DFT results

Q: What does DFT-PBEsol give for LaB₆ (space group Pm-3m)?
A: The polycrystalline Poisson's ratio ν (Hill average) is 0.203, the speed of sound (longitudinal, polycrystalline) is 8.664 km/s, the transverse sound velocity vt of the polycrystalline aggregate is 5.292 km/s and the Debye temperature derived from elastic moduli is 805.5 K.
In the lab, it shows a Poisson's ratio of 0.2 and a Debye temperature of 438 K (calorimetric).

Q: What does PBE+D3 give for MgZnO2 (space group R-3m) (remark: doubtful: it includes the strain energy of another functional's geometry)?
A: The formation energy is -2.1 eV/atom.

Q: What does DFT-PBE give for Ba2BiTaO6 (space group P4/mmm)?
A: The cell volume per atom is 16 Å³ per atom.

Task: estimate the DFT-PBE result for InAlO3 (space group P63/mmc) (+1.5% biaxial strain in the (0001) plane, other dimensions held).
Answer: me* 0.26 m_e

Task: estimate the GFN1-xTB (tight binding) result for In₂Ga₂N₃As (space group P3m1) (remark: doubtful: it relaxed to a cell whose proportions differ from the given one's by over 8%).
Answer: cell volume per atom 16 Å³ per atom

Q: What does DFT-PBE give for WAs (space group P6₃mc) (remark: doubtful: it includes the strain energy of another functional's geometry)?
A: The formation energy is 0.5 eV/atom.

Task: estimate the DFT (LDA) result for HgSiN2 (space group P-6m2) (remark: doubtful: it includes the strain energy of another functional's geometry).
Answer: formation energy 0.9 eV/atom

Task: estimate the DFT-r2SCAN result for TiNbAlC (space group P-3m1) (uniaxially strained by -3% along [0001]).
Answer: DOS within ~0.4 eV of EF 0.344 states/eV per atom, E(ε) − E(0) 10.48 meV atom⁻¹ and σ (uniaxial, tension positive) -7.774 GPa

Q: What does DFT-r2SCAN give for In₃Al₃AsSb₅ (space group Pmm2) (+1% equibiaxial strain in (001))?
A: The E(ε) − E(0) is 1.450 meV atom⁻¹ and the average in-plane stress (tensile positive) is 0.746 GPa.

Task: estimate the DFT-PBEsol result for Au (space group Fm-3m) (-1.5% equibiaxial strain in (001)).
Answer: cell volume per atom 17 Å³ per atom
When unstrained Au (Fm-3m) is measured, the volume is 16.88 Å³/atom (293 K, diffraction).

Task: estimate the rigid-ion Morse (force field) result for SnTi₂O₆ (space group C2) (remark: doubtful: this method may have relaxed the cell to another structure than the given one).
Answer: cell volume per atom 21 Å³ per atom

Q: What does DFT (LDA) give for ordered Rb₀.₅K₀.₅Re₂As₂ (space group C2/m)?
A: The d_min(Re–first shell) is 2.470 Å and the d_max from Re to its first coordination shell is 2.825 Å.

Task: estimate the rev-vdW-DF2 result for PbSe (space group Cmcm).
Answer: formation energy -0.5 eV/atom
In experiments on PbSe (Fm-3m), the formation enthalpy is -102.9 kJ/mol, or -0.5332 eV/atom (298 K).

Task: estimate the DFT (LDA) result for CaCO₃ (space group Pnma) ((001) biaxial strain, ε∥ = +1.6%, ε⊥ = 0).
Answer: calculated bandgap energy 4.7 eV

Q: What does DFT-r2SCAN give for W2MoGeSi5 (space group Cm) (remark: doubtful: it includes the strain energy of another functional's geometry)?
A: The formation energy is -0.3 eV/atom.

Q: What does DFT-r2SCAN give for In₂SiF₆ (space group Fm-3m)?
A: The me* is 0.53 m_e.